LDA gives K2GeWF12 [Cmmm] (on the lattice of K2SnWF12) an average distance from each atom to its closest neighbor of 1.900 Å and an average distance from the Ge site to its 6 nearest neighbors of 1.811 Å. PBE gives orthorhombic BiSeI (bismuth selenoiodide) [Pnma, orthorhombic] a V/N of 33.8 Å^3/atom. Measurements on it find a volume of 32.34 Å³/atom (293 K, diffraction). GFN1-xTB (tight binding) predicts that trigonal Nb2W2SSe7 [P3m1, trigonal] (at 2 GPa) has a V/N of 17.4 Å^3/atom. PBE predicts that Ag2CuBi [P3m1] (remark: doubtful) has a Fermi velocity averaged over the Fermi surface of 8.255 10⁵ m/s. PET-OMat-S (machine-learned potential) predicts that Pd5In3 [Pbam] (-1% biaxial strain in the (010) plane) has an energy difference ΔE with respect to the unstrained lattice of 2.009 meV atom⁻¹ and an average in-plane stress (σxx + σyy)/2 (tensile > 0) of -1.887 GPa. mBJ gives Ga4N2PAs [I-42m] (remark: doubtful: the gap is so narrow that the bands may be crossed or inverted) a theoretical minimum direct energy gap of 0.069 eV. PBEsol predicts that tetragonal YbNb2O6 (ytterbium niobium oxide) [P4/mmm, tetragonal] has a V/N of 13.1 Å^3/atom. LDA predicts that Ta2VMn [P2/m] (+1% biaxial strain in the (001) plane) has a near-Fermi-level density of states (DOS, window half-width ≈ 0.2 eV) of 0.905 states/eV per atom, a Fermi velocity averaged over the Fermi surface of 4.059 10⁵ m/s, an energy difference ΔE with respect to the unstrained lattice of 2.551 meV atom⁻¹ and an average in-plane stress (σxx + σyy)/2 (tensile > 0) of 3.085 GPa. WC predicts that tetragonal intermetallic FeCu [P4/mmm, tetragonal] has a near-Fermi-level density of states (DOS, window half-width ≈ 0.2 eV) of 0.625 states/eV per atom, a DOS spin polarization near EF of -34.48 % and a max. atomic spin moment ms of 2.511 μ_B. In the lab, Fe0.5Cu0.5 (alloy, Fm-3m) shows an ordered moment of 2.35 μB (for Fe, low-temperature saturation magnetization). HSE06@PBE gives monoclinic WMoS4 (tungsten molybdenum sulfide) [Pm, monoclinic] (+2.25% biaxial strain in the (001) plane, other dimensions held) a theoretical minimum direct energy gap of 2.090 eV. Measurements on unstrained Mo0.5W0.5S2 (alloy, P63/mmc) find a smallest direct gap of 1.86 eV (300 K, A exciton transition energy, exciton binding not added). PBEsol gives tetragonal RuO2 (ruthenium dioxide) [I4_1/amd, tetragonal] a V/N of 11.8 Å^3/atom. When RuO2 (P42/mnm) is measured, the volume is 10.46 Å³/atom (diffraction). PET-MAD-S 1.6 (machine-learned potential) gives hexagonal CdZnSe2 (cadmium zinc selenide) [P6_3mc, hexagonal] a V/N of 25.7 Å^3/atom. PBE gives orthorhombic NaLaTi2O6 (sodium lanthanum titanate) [Cmmm, orthorhombic] (remark: doubtful) a ΔEf of -3.02 eV/atom. GW (G₀W₀@PBEsol) predicts that tetragonal SiS2 [I-42d] has a theoretical bandgap energy of 4.01 eV. PBEsol predicts that InAl2P3 [P3m1] (on the lattice of InAl2As3) has a K0 of 48 GPa. PET-OMAD-S (machine-learned potential) gives tetragonal intermetallic RuCuGa [I4mm, tetragonal] a V/N of 12.9 Å^3/atom. SCAN predicts that hexagonal Nb4C2PS [P-6m2, hexagonal] (+1.2% biaxial strain in the (0001) plane) has a near-Fermi-level density of states (DOS, window half-width ≈ 0.2 eV) of 0.378 states/eV per atom. PBE gives a free-standing 2D crystal of PtZrSSe3 (-1.5% biaxial strain in its plane) a theoretical minimum direct energy gap of 0.913 eV. PBEsol predicts that trigonal YAlN2 (yttrium aluminum nitride) [P3m1, trigonal] has a density of 4.263 g cm⁻³, an average distance from each atom to its closest neighbor of 1.998 Å, an a of 3.445 Å, a c-axis length of 10.90 Å and an average distance from the Y site to its 4 nearest neighbors of 2.193 Å. PET-MAD-S 1.6 (machine-learned potential) predicts that Sn3GeSi2N8 [Pm] (remark: without LO-TO splitting) has a highest optical phonon frequency at Γ of 973 1/cm. PBE gives monoclinic Hf3Zr2C2N3 [Cm, monoclinic] (+3% biaxial strain in the (100) plane, other dimensions held) a near-Fermi-level density of states (DOS, window half-width ≈ 0.2 eV) of 0.260 states/eV per atom, an energy difference ΔE with respect to the unstrained lattice of 38.43 meV atom⁻¹ and an average in-plane stress (σxx + σyy)/2 (tensile > 0) of 15.79 GPa. PBE+D3 predicts that Hg2Au2O5 [P-3m1] has a near-Fermi-level density of states (DOS, window half-width ≈ 0.2 eV) of 0.418 states/eV per atom. PET-MAD-S 1.6 (machine-learned potential) predicts that ZnGeTi2O6 [R3] has a V/N of 11.0 Å^3/atom. r2SCAN gives a free-standing 2D crystal of HfZrBi2Br2 (hafnium zirconium bismuth bromide) (+1.5% biaxial strain in its plane) a vacuum work function of 4.38 eV. PBEsol gives cubic TiSiO4 (titanium orthosilicate) [F-43m, cubic] (at 1.5 GPa) a V/N of 20.2 Å^3/atom. WC predicts that orthorhombic HfTi2VO8 (hafnium titanium vanadium oxide) [Imm2, orthorhombic] (remark: doubtful: it includes the strain energy of another functional's geometry) has a ΔEf of -3.11 eV/atom. PBE predicts that trigonal Mo7CrN8 (molybdenum chromium nitride) [P3m1, trigonal] (remark: doubtful: it includes the strain energy of another functional's geometry) has a ΔEf of -0.40 eV/atom. LDA+U gives monoclinic WCrO6 (tungsten chromium oxide) [Pm, monoclinic] a theoretical minimum direct energy gap of 2.445 eV. PBE gives β-cesium tin iodide a theoretical minimum direct energy gap of 0.630 eV. vdW-DF-cx predicts that titanium dioxide(B) (+1.5% uniaxial strain along [010], other dimensions held) has a theoretical minimum direct energy gap of 2.923 eV. In the lab, unstrained TiO2 (anatase, I41/amd) shows a smallest direct gap of 3.98 eV (experiment quoted from earlier work). PBEsol predicts that hexagonal intermetallic CoCu [P-6m2, hexagonal] (-0.8% uniaxial strain along [11-20]) has an a of 2.460 Å, a c-axis length of 4.167 Å, a density of 9.369 g cm⁻³, an average distance from each atom to its closest neighbor of 2.438 Å, a distance from cobalt to the closest atom in its first coordination shell of 2.438 Å and a maximum first-shell Co–neighbour separation r_max of 2.521 Å. PBE gives monoclinic Fe2WMoO8 (iron tungsten molybdenum oxide) [P2, monoclinic] (-0.8% biaxial strain in the (010) plane) a maximum first-shell O–neighbour separation r_max of 2.160 Å and a strain along the (010) plane normal of 0.822 %.